DFT results

We ran LDA on Ge2S3Se (space group Pm) ((100) biaxial strain, ε = +1%) and found that its volume is 20 Å³ per atom. When Mg2Hf2GeO8 (space group C2) is calculated with sX-LDA, the calculated band gap is 5.0 eV. When BiInO3 (space group R3c) is calculated with r²SCAN, the volume is 14 Å³ per atom. Experiment gives BiInO3 (Pna21) a volume of 13.99 Å³/atom (diffraction). When TaNb5Si2 (space group P-4m2) is calculated with PET-MAD-S 1.6 (machine-learned potential), the volume is 17 Å³ per atom. We ran r²SCAN+D3(BJ) on In4Se5S (space group Cm) (+1.2% uniaxial deformation along [010]) and found that its longest distance from Se to its first shell of neighbours is 2.827 Å and its mean transverse strain is -0.338 %. When MnIrGa (space group I4mm) is calculated with rev-vdW-DF2 (remark: not the ground state), the net moment is 0.4 μB per atom. When Y6AlGaN2 (space group Fm-3m) is calculated with r²SCAN+rVV10, the volume is 21 Å³ per atom. We ran WC on CsRb2TlCl6 (space group R3) and found that its shear modulus (Hill average) is 4.54 GPa, its Young's modulus (Hill average) is 12.59 GPa, its elastic constant C44 is 4.39 GPa, its transverse speed of sound in a polycrystal is 1.152 km/s and its elastic Debye temperature is 118.5 K. We ran vdW-DF3-opt1 on IrRhIn2 (space group P4/mmm) and found that its energy of formation is -0.2 eV per atom. When S (space group C2221) (+1.5% equibiaxial strain in (001), other strain components zero) is calculated with rev-vdW-DF2, the energy relative to the unstrained cell is 0.188 meV/atom and the mean in-plane stress, positive in tension is 0.395 GPa. When Ga4PAs2Sb (space group P-4m2) is calculated with TPSS, the energy of formation is -0.3 eV per atom. We ran PBEsol on BaCaZnSb2 (space group Cmc21) and found that its shear modulus (Hill average) is 24.07 GPa, its Young's modulus (Hill average) is 60.04 GPa, its Poisson's ratio (Hill average) is 0.247, its longitudinal speed of sound in a polycrystal is 3.669 km/s, its transverse speed of sound in a polycrystal is 2.126 km/s and its elastic Debye temperature is 225.3 K. We ran r²SCAN on BaLa2ZnSe5 (space group I4/mcm) (on the lattice of BaLa2ZnS5) (remark: without LO-TO splitting) and found that its top optical phonon is 292 cm⁻¹. We ran r²SCAN on MgSc2Rh (space group P4mm) (at a pressure of 6 GPa) and found that its net moment is 0.3 μB per atom. We ran PET-OMat-S (machine-learned potential) on Ag2CdI4 (space group I-42m) and found that its lowest optical phonon at the zone centre (negative if imaginary) is 28.52 cm⁻¹. When Cu3AsTe2Se2 (space group C2) (uniaxial [001] strain of +3%, laterally clamped) is calculated with HSEsol+SOC, the density of states within about 0.2 eV of the Fermi level is 0.032 states/eV per atom, the energy relative to the unstrained cell is 5.452 meV/atom and the uniaxial stress, positive in tension is 2.475 GPa. We ran HSE06 on Nb3WB4 (space group Cm) and found that its bulk modulus is 307 GPa. When Ga2BP3 (space group Cmc21) (-0.75% uniaxial deformation along [010]) is calculated with PBEsol (remark: without LO-TO splitting), the top optical phonon is 708 cm⁻¹. We ran LDA on Hf2ZrVN4 (space group Pmmm) and found that its density of states within about 0.2 eV of the Fermi level is 0.509 states/eV per atom, its spin polarisation near the Fermi level is 18.99 % and its largest spin moment on one atom is 0.675 μB. We ran PBEsol on RbCdClBr2 (space group P21/m) ((001) biaxial strain, ε = -0.75%) and found that its energy relative to the unstrained cell is 0.254 meV/atom and its mean in-plane stress, positive in tension is -0.160 GPa. When Al3PAs2 (space group P63mc) is calculated with GFN1-xTB (tight binding), the lowest optical phonon at the zone centre (negative if imaginary) is 37.29 cm⁻¹. We ran PBEsol on CaZnAsF (space group P4/nmm) and found that its shear modulus (Hill average) is 33.41 GPa, its Young's modulus (Hill average) is 85.55 GPa, its elastic constant C11 is 148.8 GPa, its elastic constant C12 is 24.33 GPa and its elastic constant C13 is 38.78 GPa. When LaAu4Pd (space group F-43m) is calculated with TM, the density of states within about 0.2 eV of the Fermi level is 0.542 states/eV per atom. We ran MACE-MPA-0 (machine-learned potential) on In3Al3P2Sb4 (space group P3m1) and found that its volume is 30 Å³ per atom.